First-principles data

At the DFT-PBEsol level, KMgSb [#129] shows an effective mass of electrons of 0.28 m₀.
At the DFT-PBEsol level, a sheet of Sb2SeTe2 (-3% biaxial strain in its plane) (remark: without LO-TO splitting) shows a highest optical phonon frequency at Γ of 201 cm⁻¹.
According to DFT-PBE, Na2InCrO4 [#12] (+1.5% biaxial strain parallel to (001), zero out-of-plane strain) has a magnetization M of 0.38 μ_B/atom.
At the DFT-HSE06 level, Li6CdO4 [#137] shows a theoretical minimum direct band gap of 4.293 eV.
According to DFT-PBEsol, Ca2PbSnO6 [#123] has an enthalpy of formation of -1.85 eV/atom.
According to DFT-PBEsol, mercury titanate [#74] has a ρ_calc of 8.680 g/cm³, a ⟨d_NN⟩ of 2.015 Å, a unit-cell edge length a of 5.542 Å, a cell parameter along the b axis of 7.646 Å, a length of lattice vector c of 5.355 Å and a ⟨d⟩ from the Hg site to its 5 NNs of 2.371 Å.
According to MS2, Pd2SiO4 [Fd-3m] has a D(E) averaged from about 0.4 eV below to about 0.4 eV above E_F of 1.036 states/eV per atom.
According to PET-OMat-S (machine-learned potential), PdNi3 [#123] has a bulk modulus of 191 GPa.
At the MACE-MPA-0 (machine-learned potential) level, Pb2Sn4S3Se3 [#10] (-0.8% biaxial strain parallel to (001)) shows a ΔE vs. the undeformed cell of 0.584 meV/atom and a direction-averaged in-plane stress σ_ip (positive for tension) of -0.427 GPa.
At the PBE+D3(BJ) level, W3TiSe5Te3 [#6] shows a ρ_calc of 8.829 g/cm³, a ⟨d_NN⟩ of 2.583 Å, a unit-cell edge length a of 5.914 Å, a cell parameter along the b axis of 3.393 Å, a length of lattice vector c of 12.91 Å and a ∠(a, c) of the conventional cell of 90.14 °.
At the PBE+D3 level, AgCuIn2S4 [#82] (remark: doubtful: the gap is so narrow that the bands may be crossed or inverted) shows a theoretical E_gap of 0.03 eV.
According to DFT-PBEsol, B2Al5As5Sb2 [#160] has a theoretical E_gap of 0.69 eV.
According to optB88-vdW, HfNbTi2O8 [#35] (pressure: 10 GPa) has a largest local magnetic moment (spin contribution) of 0.214 Bohr magnetons.
According to mBJ, PZT 50/50 [#160] (+1% biaxial strain parallel to (0001), zero out-of-plane strain) has a hole conductivity effective mass (directional harmonic mean) of 0.783 m₀.
At the DFT-PBEsol level, Fe2GaP [#4] shows an enthalpy of formation of -0.37 eV/atom.
At the PBE+D3(BJ)-ATM level, ZrPtS4 [#10] (+0.8% biaxial strain parallel to (100)) shows a theoretical minimum direct band gap of 0.862 eV.
When PbZrO3 (Amm2) is measured, a = 4.134, b = 5.89, c = 5.897 Å (diffraction, on the paper's own axes). When unstrained PbZrO3 (Pbam) is measured, the density is 8.3 g/cm³. According to DFT-PBE, lead zirconate [#38] (-1% biaxial strain parallel to (001)) has a unit-cell edge length a of 4.124 Å, a cell parameter along the b axis of 5.867 Å, a length of lattice vector c of 6.137 Å, a ρ_calc of 7.748 g/cm³, a ⟨d_NN⟩ of 2.107 Å and a shortest Pb–neighbor distance in the first coordination shell of 2.386 Å.
According to DFT-PBEsol, Li4Mg2SiSn [#35] ([001] axis strained by +2%, remaining dimensions unchanged) has a ⟨d_NN⟩ of 2.727 Å, a shortest Si–neighbor distance in the first coordination shell of 2.787 Å and a longest center-to-vertex distance in the Si coordination polyhedron of 3.491 Å.
At the PET-OMAD-S (machine-learned potential) level, TaNb3N4 [P-6m2] (-1.5% uniaxial strain along [0001]) shows a volume per atom of 10.6 Å3/atom.
According to HSE06@PBE, Cd3F2Br4 [#139] (+0.8% biaxial strain parallel to (001)) has a theoretical minimum direct band gap of 2.935 eV.
At the PET-OMAD-S (machine-learned potential) level, La2CdS4 [#122] shows an enthalpy of formation of -1.54 eV/atom.
Experimentally, unstrained SiO2 (P42/mnm) has an optical gap of 8.75 eV (single crystal, 290 K, optical absorption threshold). At the rSCAN level, SiO2 [P6322] (+2.4% biaxial strain in the (0001) plane) shows a theoretical minimum direct band gap of 5.945 eV.
At the DFT-PBE level, Ge5STe4 [I4/mmm] shows a unit-cell edge length a of 4.191 Å, a length of lattice vector c of 29.53 Å, a ρ_calc of 5.798 g/cm³, a ⟨d_NN⟩ of 2.849 Å, a shortest S–neighbor distance in the first coordination shell of 2.669 Å and a longest center-to-vertex distance in the S coordination polyhedron of 2.963 Å.
According to PBE0, ScGe2SbTe5 [P3m1] has a theoretical E_gap of 1.28 eV.